First-principles data

Formula, Space group, System, Theory, Remark, Result, expt.
rhombohedral Ba4Li3SiP2, R3m, -, r2SCAN, -, average volume per atom 32 Å^3/atom, -
cubic antiperovskite AlLa3N (211) surface, -, -, r2SCAN+rVV10, -, work function 2.6 eV, -
orthorhombic NiMgTb, Cmcm, -, r2SCAN, -, formation energy from the elements -0.3 eV per atom, -
monoclinic AlMg3P3, P21/c, P vacancy defect, the study of a defect in HSE06 (on r2SCAN's structures), -, donor ionisation energy E_C − E_D calculated with HSE06 0.72 eV; defect acceptor ionization energy E_A − E_V calculated with HSE06 2.45 eV; depth of the deepest anion vacancy level from the nearest band edge (HSE06) 0.77 eV, -
tetragonal UPS, P4/nmm, -, r2SCAN, -, average volume per atom 20 Å^3/atom, volume 19.34 Å³/atom (diffraction)
"Ge, doped with 10^20.2 cm⁻³ Al, grown at 600 °C", -, -, our DFT code (r2SCAN), -, common logarithm of the number of holes per cubic centimeter 20.20; chemical-potential supersaturation -0.278 eV, -
Ba2As, P-3m1, (10-12) surface, PBE, -, work function 2.3 eV, -
tetragonal BiMgBaF, P4/nmm, -, r2SCAN, -, net spin moment 0.0 μ_B/atom, -
threefold vacancy beside Sn and Sr in HfO2 at Δμ(O) = −3 eV, -, -, "VASP (PBEsol, Makov-Payne)", Fermi level 2 eV below the conduction edge, E^f 2.22 eV, -
tetragonal GaLiSi2N4, I-4, -, r2SCAN, -, average volume per atom 10 Å^3/atom, -
NaCl-type thorium monoselenide, -, -, PBE, -, average volume per atom 26 Å^3/atom, volume 25.35 Å³/atom (diffraction)
hexagonal Tl5Pt3Cs (0001) surface, P6/mmm, -, r2SCAN, -, work function 1.7 eV, -
chalcopyrite zinc tin arsenide (110) surface, -, -, r2SCAN+rVV10, -, CBM depth below vacuum (semi-local functional) 4.52 eV; semilocal ionisation potential IP = E_vac − E_V 5.03 eV, -
monoclinic sodium trisilicate, C2/c, -, DD-r2SCANH, -, "smallest vertical gap relative to the band gap E_g, both from DD-r2SCANH 0.00 eV", -
monoclinic Ba2CaO6, P21/c, -, r2SCAN+rVV10, -, formation energy from the elements -2.1 eV per atom, -
orthorhombic CaOHI, Pnma, -, "an optimally tuned hybrid (PBE-based, with a spin-orbit correction)", -, calculated lowest direct band gap minus fundamental band gap from the optimally tuned hybrid 0.00 eV, -